With PET-OMat-S (machine-learned potential), we obtain for monoclinic Ge2BiSbS5 in Cm (remark: doubtful: the cell and its end members may not have kept one structure) an energy of mixing from Ge2Bi2S5 and Ge2Sb2S5 in the Cm structure of 0.518 meV/atom.
With LAK, we obtain for Sc2TaNbO8 in C2 (remark: doubtful: it includes the strain energy of another functional's geometry) a formation energy of -3.43 eV/atom.
With r2SCAN, we obtain for a neutral missing As atom (v_As) in monoclinic MoWP3As in Cm (36-atom cell) a density of states within about 0.4 eV of the Fermi level of 0.421 states/eV per atom.
With PBEsol, we obtain for the (11-20) surface plane of rhombohedral PdCo in R-3m (6.6 Å film) a surface energy of 2.09 J/m2.
Calculations on the (10-10) surface of PtCrSb2 in P-3m1 (3.6 Å film) with PBEsol yield a surface energy of 0.84 J/m2.
With r2SCAN+rVV10, we obtain for a 2D sheet of monoclinic As2Se3 in P21/c (2 layers) an ionization energy of 5.33 eV.
Calculations on MnPtAs in F-43m with PBEsol yield a net magnetic moment of 1.33 μB/atom.
Calculations on a 2D sheet of rhombohedral GaS in R-3m (1 layer) with r2SCAN+D4 yield an electron affinity of 3.48 eV.
With PET-OMAD-S+D3(BJ) (machine-learned potential), we obtain for a neutral Te vacancy in wurtzite CdTe in P63mc (36-atom cell, Te-rich) a formation energy of 2.42 eV.
Calculations on a sheet of In3Ga3S2Se4 in Cm (1 layer) with r2SCAN+D3(BJ) yield a mean distance to the nearest neighbour of 2.472 Å, a height between the outermost atoms of 5.469 Å, a lattice constant a of 3.815 Å and a lattice constant b of 19.89 Å.
Calculations on a neutral missing C atom (v_C) (site 3 of 3) in rhombohedral Ti2Hf2C3N in R3m (32-atom cell) with PBEsol yield a density of states within about 0.4 eV of the Fermi level of 0.246 states/eV per atom.
With PBE+D3(BJ), we obtain for monoclinic SnZrSe4 in P2/m a volume of 25.2 Å³/atom.
Calculations on orthorhombic MoCoSi4 in Cmmm with LDA yield a density of states within about 0.4 eV of the Fermi level of 0.636 states/eV per atom and a largest spin moment on one atom of 0.003 μB.
Calculations on a film, in (110) orientation, of SnTiS4 (about 8 Å thick (on the ordered crystal's own axes), with Te for the outermost S) with PBE (remark: doubtful: the gap is so narrow that the bands may be crossed or inverted) yield a calculated band gap of 0.10 eV.
Calculations on the (010) surface plane of orthorhombic FeCo in Cmmm (8.0 Å film) with PW91 yield a density of states within about 0.2 eV of the Fermi level of 1.058 states/eV per atom, a spin polarisation near the Fermi level of -71.19 % and a largest spin moment on one atom of 2.725 μB.
Calculations on neutral antisite As on the C sublattice (As_C) in Nb2CAs MAX phase in P63/mmc (32-atom cell, from the pure elements) with PET-OMat-S (machine-learned potential) yield a formation energy of 2.28 eV.
Calculations on the (110) surface plane of zinc-blende Si0.5Ge0.5 (9.8 Å film, hydrogen-capped) with HSE06@PBE yield a calculated band gap of 1.67 eV. As measured, Si0.5Ge0.5 (alloy, amorphous) has an optical gap of 1.45 eV (film, hydrogenated a-Si,Ge:H, about 50 at.% Ge, glow discharge, Tauc plot).
Calculations on the (110) surface plane of tetragonal RuNi in P4/mmm (5.4 Å film) with PBEsol yield a density of states within about 0.2 eV of the Fermi level of 1.622 states/eV per atom.
With PBEsol, we obtain for Cu substituting for Pd (Cu_Pd) in pyrite-type PdSe2 (1 in 8) a lattice constant a of 6.140 Å, a mean distance from the doped site to its 6 nearest neighbours of 2.549 Å and a change in volume per atom of -0.601 %.
Calculations on monoclinic SnZrHfGeO8 in Pm with HSE06@PBE yield a calculated band gap of 3.85 eV.
Calculations on the (11-20) surface plane of trigonal Ge3SSeTe in P3m1 (4.0 Å film) with LDA yield an electron affinity of 4.07 eV.
With LDA, we obtain for trigonal AlScB2N4 in P3m1 a formation energy of -1.19 eV/atom.
With PBE0@PBE, we obtain for a 2D sheet of tetragonal Pb3CdO4 in P4mm (1 layer) a calculated band gap of 3.42 eV.
With RPBE+D3, we obtain for a sheet of Ga2SeS in P3m1 (1 layer) (remark: doubtful) an electron affinity of 3.78 eV.
With r2SCAN, we obtain for TaW2N3 in R32 a density of states within about 0.4 eV of the Fermi level of 0.447 states/eV per atom.
With PW91, we obtain for the (110) surface plane of tetragonal AgNiMn2 in P4/mmm (8.1 Å film) a net magnetic moment of 2.16 μB/atom.
With LDA, we obtain for a 2D sheet of 2H-TaS2 in P63/mmc (3 layers) a work function of 6.20 eV. In experiments on TaS2 (P63/mmc), the work function is 5.6 eV.
Calculations on tetragonal ZnMg3Cd4Te8 in I-4m2 with RPBE yield a hole mass (harmonic mean over directions) of 0.262 m_e and an energy of mixing from CdZnTe2 and CdMgTe2 in the P-4m2 structure of 2.370 meV/atom.
With r2SCAN, we obtain for Y substituting for Zr (Y_Zr) in AuBe5-type Ni5Zr in F-43m (1 in 4) (remark: doubtful: it includes the strain energy of another functional's geometry) a substitution energy of 0.75 eV.
Calculations on a neutral missing Cu atom (v_Cu) in tetragonal Rh2CuSe4 in I41/amd (28-atom cell, from the pure elements) with SevenNet-0 (machine-learned potential) yield a formation energy of 0.34 eV.
With PBEsol, we obtain for trigonal Al3Cu in P-3m1 a lattice constant a of 2.796 Å and a lattice constant c of 8.724 Å.
Calculations on monoclinic SnZr3Si4S2O14 in Pm with SCAN yield a mean electron effective mass of 0.82 m_e.